Computed values

MACE-MPA-0 (machine-learned potential) gives tetragonal Ta$_2$AuAl (P4/mmm, No. 123) a stiffness matrix element C44 of 106.2 GPa, a Poisson's ratio from the Hill-averaged bulk and shear moduli of 0.347, a v$_L$ (polycrystal) of 4.302 km/s, a S-wave velocity of the polycrystalline material of 2.084 km/s and a Debye temperature from elastic wave velocities of 271.3 K.
MACE-MPA-0 (machine-learned potential) gives rhombohedral Hg$_2$Zn$_3$Se$_3$Te$_2$ (R3m, No. 160) a stiffness matrix element C44 of 14.40 GPa, a Poisson's ratio from the Hill-averaged bulk and shear moduli of 0.332, a v$_L$ (polycrystal) of 3.234 km/s, a S-wave velocity of the polycrystalline material of 1.621 km/s and a Debye temperature from elastic wave velocities of 176.3 K.
PET-OMat-S (machine-learned potential) gives tetragonal SrIr$_4$In$_6$ (I$\bar{4}$2m, No. 121) a stiffness matrix element C44 of 31.02 GPa, a Poisson's ratio from the Hill-averaged bulk and shear moduli of 0.360, a v$_L$ (polycrystal) of 3.633 km/s, a S-wave velocity of the polycrystalline material of 1.698 km/s and a Debye temperature from elastic wave velocities of 200.9 K.
PET-OMAD-S (machine-learned potential) gives Au2CuIn (I4/mmm) a stiffness matrix element C44 of 26.40 GPa, a Poisson's ratio from the Hill-averaged bulk and shear moduli of 0.457, a v$_L$ (polycrystal) of 3.093 km/s, a S-wave velocity of the polycrystalline material of 0.873 km/s and a Debye temperature from elastic wave velocities of 116.3 K.
MACE-MPA-0 (machine-learned potential) gives tetragonal Ta$_5$Te$_4$ (I4/m, No. 87) a stiffness matrix element C44 of 51.34 GPa, a maximum zone-centre vibrational frequency of the computational cell of 162.4 cm^-1, a Poisson's ratio from the Hill-averaged bulk and shear moduli of 0.085, a v$_L$ (polycrystal) of 2.172 km/s, a S-wave velocity of the polycrystalline material of 1.462 km/s and a Debye temperature from elastic wave velocities of 169.8 K.
MACE-MPA-0 (machine-learned potential) gives CoCu8 (I4/mmm) a stiffness matrix element C44 of 86.21 GPa, a Poisson's ratio from the Hill-averaged bulk and shear moduli of 0.332, a v$_L$ (polycrystal) of 4.793 km/s, a S-wave velocity of the polycrystalline material of 2.404 km/s and a Debye temperature from elastic wave velocities of 351.4 K.
PET-OMAD-S (machine-learned potential) gives hexagonal Sc$_3$Ir$_2$In$_3$ (P$\bar{6}$2m, No. 189) a stiffness matrix element C44 of 62.52 GPa, a Poisson's ratio from the Hill-averaged bulk and shear moduli of 0.289, a v$_L$ (polycrystal) of 4.372 km/s, a S-wave velocity of the polycrystalline material of 2.383 km/s and a Debye temperature from elastic wave velocities of 295.3 K.
DFT-PBEsol gives trigonal InAlSb$_2$ (P3m1, No. 156) a stiffness matrix element C44 of 19.32 GPa, a Poisson's ratio from the Hill-averaged bulk and shear moduli of 0.284, a v$_L$ (polycrystal) of 3.991 km/s, a S-wave velocity of the polycrystalline material of 2.191 km/s and a Debye temperature from elastic wave velocities of 229.4 K.
SevenNet-l3i5+D3(BJ) (machine-learned potential) predicts that trigonal CuRhF$_6$ (P$\bar{3}$1c, No. 163) has a stiffness matrix element C44 of 26.52 GPa and a Poisson's ratio from the Hill-averaged bulk and shear moduli of 0.247.
MACE-MPA-0+D3(BJ) (machine-learned potential) gives chalcopyrite BeSiAs$_2$ a stiffness matrix element C44 of 60.71 GPa, a Poisson's ratio from the Hill-averaged bulk and shear moduli of 0.282, a v$_L$ (polycrystal) of 5.986 km/s, a S-wave velocity of the polycrystalline material of 3.300 km/s and a Debye temperature from elastic wave velocities of 412.6 K.
MACE-MPA-0 (machine-learned potential) predicts that Mg3NiIn3Ge2 (P-62m) has a stiffness matrix element C44 of 19.21 GPa, a Poisson's ratio from the Hill-averaged bulk and shear moduli of 0.388, a v$_L$ (polycrystal) of 3.576 km/s, a S-wave velocity of the polycrystalline material of 1.532 km/s and a Debye temperature from elastic wave velocities of 189.0 K.
DFT (r2SCAN) gives chalcopyrite CdGeP$_2$ a stiffness matrix element C44 of 52.93 GPa, a Poisson's ratio from the Hill-averaged bulk and shear moduli of 0.276, a v$_L$ (polycrystal) of 5.268 km/s, a S-wave velocity of the polycrystalline material of 2.932 km/s and a Debye temperature from elastic wave velocities of 344.4 K. When it is measured, the Debye temperature is 340 K.
MACE-MPA-0 (machine-learned potential) gives tetragonal RhPt$_2$CuNi$_4$ (I4/mmm, No. 139) a stiffness matrix element C44 of 126.2 GPa, a maximum zone-centre vibrational frequency of the computational cell of 253.9 cm^-1, an alloy formation enthalpy from the I4/mmm parent compounds RhPt$_2$Cu$_5$ and RhPt$_2$Ni$_5$ of -4.586 meV/atom, a Poisson's ratio from the Hill-averaged bulk and shear moduli of 0.313, a v$_L$ (polycrystal) of 5.117 km/s and a S-wave velocity of the polycrystalline material of 2.671 km/s.
MACE-MPA-0 (machine-learned potential) gives tetragonal La$_5$Ga$_4$Al (P4/mmm, No. 123) a stiffness matrix element C44 of 36.69 GPa, a Poisson's ratio from the Hill-averaged bulk and shear moduli of 0.302, a v$_L$ (polycrystal) of 3.644 km/s, a S-wave velocity of the polycrystalline material of 1.942 km/s and a Debye temperature from elastic wave velocities of 215.7 K.
PET-OMAD-S (machine-learned potential) gives tetragonal CdSnBi$_2$ (I$\bar{4}$2d, No. 122) a stiffness matrix element C44 of 15.03 GPa, a Poisson's ratio from the Hill-averaged bulk and shear moduli of 0.359, a v$_L$ (polycrystal) of 2.647 km/s, a S-wave velocity of the polycrystalline material of 1.242 km/s and a Debye temperature from elastic wave velocities of 124.4 K.
PET-OMAD-S (machine-learned potential) gives hexagonal ZrPdAg (P6$_3$/mmc, No. 194) a stiffness matrix element C44 of 32.81 GPa, a Poisson's ratio from the Hill-averaged bulk and shear moduli of 0.408, a v$_L$ (polycrystal) of 4.263 km/s, a S-wave velocity of the polycrystalline material of 1.682 km/s and a Debye temperature from elastic wave velocities of 218.3 K.
MACE-MPA-0 (machine-learned potential) predicts that MgYNi2Si2 (P-3m1) has a stiffness matrix element C44 of 52.59 GPa, a Poisson's ratio from the Hill-averaged bulk and shear moduli of 0.248, a v$_L$ (polycrystal) of 6.120 km/s, a S-wave velocity of the polycrystalline material of 3.544 km/s and a Debye temperature from elastic wave velocities of 466.3 K.
PET-OMat-S (machine-learned potential) predicts that tetragonal LaYAg$_2$ (P4/mmm, No. 123) has a stiffness matrix element C44 of 21.95 GPa, a Poisson's ratio from the Hill-averaged bulk and shear moduli of 0.338, a v$_L$ (polycrystal) of 3.442 km/s, a S-wave velocity of the polycrystalline material of 1.701 km/s and a Debye temperature from elastic wave velocities of 191.6 K.
DFT-PBEsol predicts that cubic HfAuCuZn (F$\bar{4}$3m, No. 216) has a stiffness matrix element C44 of 55.02 GPa and a Poisson's ratio from the Hill-averaged bulk and shear moduli of 0.419.
MACE-MPA-0 (machine-learned potential) gives Ni2In2Bi (P3m1) a stiffness matrix element C44 of 26.91 GPa, a Poisson's ratio from the Hill-averaged bulk and shear moduli of 0.340, a v$_L$ (polycrystal) of 3.369 km/s, a S-wave velocity of the polycrystalline material of 1.657 km/s and a Debye temperature from elastic wave velocities of 203.9 K.
SevenNet-l3i5+D3(BJ) (machine-learned potential) predicts that hexagonal MgZrSe$_2$ (P6$_3$/mmc, No. 194) has a stiffness matrix element C44 of 45.54 GPa, a Poisson's ratio from the Hill-averaged bulk and shear moduli of 0.296, a v$_L$ (polycrystal) of 5.134 km/s, a S-wave velocity of the polycrystalline material of 2.765 km/s and a Debye temperature from elastic wave velocities of 337.9 K.
PET-OMAD-S+D3(BJ) (machine-learned potential) gives AlSiS3 (P-31m) a stiffness matrix element C44 of 5.32 GPa, a maximum zone-centre vibrational frequency of the computational cell of 612.5 cm^-1 and a Poisson's ratio from the Hill-averaged bulk and shear moduli of 0.245.
PET-MAD-S 1.6 (machine-learned potential) gives rhombohedral MgCdSeTe (R3m, No. 160) a stiffness matrix element C44 of 14.09 GPa, a Poisson's ratio from the Hill-averaged bulk and shear moduli of 0.337, a v$_L$ (polycrystal) of 3.684 km/s, a S-wave velocity of the polycrystalline material of 1.827 km/s and a Debye temperature from elastic wave velocities of 194.8 K.
PET-MAD-S 1.6 (machine-learned potential) gives TiNbMo4Ru2 (R-3m) a stiffness matrix element C44 of 84.11 GPa, a Poisson's ratio from the Hill-averaged bulk and shear moduli of 0.318, a v$_L$ (polycrystal) of 5.528 km/s, a S-wave velocity of the polycrystalline material of 2.854 km/s and a Debye temperature from elastic wave velocities of 382.2 K.
DFT-PBEsol gives rhombohedral HgZn$_4$SeTe$_4$ (R3m, No. 160) a stiffness matrix element C44 of 18.92 GPa, a Poisson's ratio from the Hill-averaged bulk and shear moduli of 0.314, a v$_L$ (polycrystal) of 3.531 km/s, a S-wave velocity of the polycrystalline material of 1.837 km/s and a Debye temperature from elastic wave velocities of 201.5 K.
MACE-MPA-0 (machine-learned potential) gives tetragonal Pt$_2$NiZn (I4/mmm, No. 139) a stiffness matrix element C44 of 91.42 GPa, a Poisson's ratio from the Hill-averaged bulk and shear moduli of 0.345, a v$_L$ (polycrystal) of 4.325 km/s, a S-wave velocity of the polycrystalline material of 2.104 km/s and a Debye temperature from elastic wave velocities of 292.4 K.
PET-OMat-S (machine-learned potential) gives tetragonal CaLa$_2$Cu$_3$ (P4/mmm, No. 123) a stiffness matrix element C44 of 20.61 GPa, a Poisson's ratio from the Hill-averaged bulk and shear moduli of 0.315, a v$_L$ (polycrystal) of 3.429 km/s, a S-wave velocity of the polycrystalline material of 1.782 km/s and a Debye temperature from elastic wave velocities of 206.4 K.
PET-OMAD-S (machine-learned potential) predicts that tetragonal ScRhCuSi$_2$ (I$\bar{4}$m2, No. 119) has a stiffness matrix element C44 of 67.11 GPa, a Poisson's ratio from the Hill-averaged bulk and shear moduli of 0.342, a v$_L$ (polycrystal) of 5.931 km/s, a S-wave velocity of the polycrystalline material of 2.906 km/s and a Debye temperature from elastic wave velocities of 396.8 K.
MEAM (force field) predicts that tetragonal MnCo$_4$ (I4/m, No. 87) has a stiffness matrix element C44 of 91.21 GPa, a Poisson's ratio from the Hill-averaged bulk and shear moduli of 0.327, a v$_L$ (polycrystal) of 5.763 km/s, a S-wave velocity of the polycrystalline material of 2.921 km/s and a Debye temperature from elastic wave velocities of 436.3 K.
MACE-MPA-0 (machine-learned potential) predicts that rhombohedral Mn$_3$Cr$_2$Fe$_3$Co$_3$Si$_5$ (R3m, No. 160) has a stiffness matrix element C44 of 86.51 GPa, a maximum zone-centre vibrational frequency of the computational cell of 381.5 cm^-1, an alloy formation enthalpy from the R3m parent compounds Mn$_3$Cr$_5$Fe$_3$Si$_5$ and Mn$_3$Fe$_3$Co$_5$Si$_5$ of 0.494 meV/atom, a Poisson's ratio from the Hill-averaged bulk and shear moduli of 0.255, a v$_L$ (polycrystal) of 6.623 km/s and a S-wave velocity of the polycrystalline material of 3.797 km/s.
SevenNet-0 (machine-learned potential) gives LuAg2O4 (I41/a) a stiffness matrix element C44 of 38.51 GPa, a maximum zone-centre vibrational frequency of the computational cell of 549.1 cm^-1, a Poisson's ratio from the Hill-averaged bulk and shear moduli of 0.338, a v$_L$ (polycrystal) of 4.488 km/s, a S-wave velocity of the polycrystalline material of 2.221 km/s and a Debye temperature from elastic wave velocities of 321.5 K.
PET-OMAD-S (machine-learned potential) predicts that hexagonal Ag$_5$Cu$_2$Al$_7$ (P$\bar{6}$m2, No. 187) has a stiffness matrix element C44 of 44.33 GPa and a Poisson's ratio from the Hill-averaged bulk and shear moduli of 0.334.